DFT results

| formula | space group | system | lab value | method | remark | volume per atom [Å³/atom] |
|---|---|---|---|---|---|---|
| SnSSe | #186 | -0.75% biaxial strain parallel to (0001) | - | PBE+D3(BJ) | - | 24 |
| Au3CuSn4 | C2/m | - | - | optB88-vdW | - | 23 |
| VW$_3$ | #65 | - | - | DFT (r2SCAN) | - | 15 |
| Na$_2$NiV$_2$F$_{14}$ | #12 | - | - | PBE+U | - | 14 |
| ordered MoS$_{1.5}$Se$_{0.5}$ | #11 | uniaxially strained by +1.5% along [010] | - | PET-OMat-S+D3(BJ) (machine-learned potential) | - | 18 |
| AlB$_7$P$_8$ | #42 | - | - | GFN1-xTB (tight binding) | - | 17 |
| R8 Si | - | - | Si (Fd-3m): volume 20.02 Å³/atom (diffraction) | DFT (PBEsol) | - | 18 |
| ordered AlP$_{0.5}$Sb$_{0.5}$ | #115 | - | - | PET-OMat-S (machine-learned potential) | - | 25 |
| AgTlTe | #62 | -0.8% biaxial strain parallel to (001) | unstrained AgTlTe (Pnma): volume 27.63 Å³/atom (diffraction) | DFT (PBE) | - | 29 |
| HfCrAlC | #186 | - | - | PET-OMat-S (machine-learned potential) | - | 14 |
| Zr$_3$O | #182 | uniaxially strained by -1% along [11$\bar{2}$0] | unstrained Zr3O (R-3c): volume 17.83 Å³/atom (diffraction) | DFT (PBEsol) | - | 17 |
| InTe | Fm-3m | +1% biaxial strain in the (001) plane | unstrained InTe (Fm-3m): volume 29.22 Å³/atom (diffraction) | DFT (PBE) | - | 31 |
| LiBS$_2$ | #160 | at 6 gigapascals | - | AM05 | - | 14 |
| MgZnO2 | R-3m | - | - | PBEsol+D3 | - | 9 |
| wurtzite AlN | P63mc | - | volume 10.43 Å³/atom (diffraction) | rev-vdW-DF2 | - | 11 |
| OsAl$_2$ | #139 | +1.6% biaxial strain parallel to (001) | - | DFT (r2SCAN) | - | 14 |
| Mg$_5$CuO$_6$ | #8 | - | - | DFT (PBEsol) | - | 11 |
| NiPt | #187 | uniaxially strained by +1.2% along [0001] | - | DFT (r2SCAN) | - | 13 |
| Pb$_2$CuWSe$_6$ | #87 | - | - | DFT (PBEsol) | - | 23 |
| Nb2Se5 | Pmm2 | - | - | MACE-MPA-0 (machine-learned potential) | - | 27 |
| TiSi3O8 | C2/m | +0.75% biaxial strain in the (010) plane | - | rigid-ion Morse (force field) | - | 9 |
| Ba$_2$SrHf$_3$O$_9$ | #65 | - | - | SevenNet-l3i5 (machine-learned potential) | - | 15 |
| Cs$_2$GeCl$_3$I$_3$ | #160 | uniaxially strained by +0.75% along [0001] | - | DFT (PBEsol) | - | 37 |
| half-Heusler NbCoSb | - | - | - | vdW-DF2 | - | 19 |
| PdSn$_4$ | #68 | -0.75% biaxial strain parallel to (100) | unstrained PdSn4 (Ccce): volume 23.55 Å³/atom (diffraction) | PET-OMat-S (machine-learned potential) | - | 25 |
| WSSe | #164 | - | - | optB88-vdW | - | 20 |
| Cd$_2$Mn$_3$O$_5$ | #139 | - | - | MACE-MPA-0 (machine-learned potential) | - | 13 |
| MgCd2S3 | P63mc | at 4.5 GPa | - | DFT-LDA | - | 22 |
| Li6CoCl8 | Fm-3m | - | volume 17.99 Å³/atom (diffraction) | DFT (PBE) | - | 18 |
| LiAg$_2$Ge | #225 | - | volume 15.82 Å³/atom (diffraction) | SevenNet-l3i5 (machine-learned potential) | - | 17 |
| high quartz (SiO$_2$) | - | -1.6% biaxial strain parallel to (0001) | unstrained SiO2 (P6222): volume 13.23 Å³/atom (diffraction) | non-SCC DFTB (tight binding) | - | 13 |
| AlB$_3$N$_4$ | #38 | at 0.5 gigapascals | - | GFN1-xTB (tight binding) | doubtful: it relaxed to a cell whose proportions differ from the given one's by over 8% | 12 |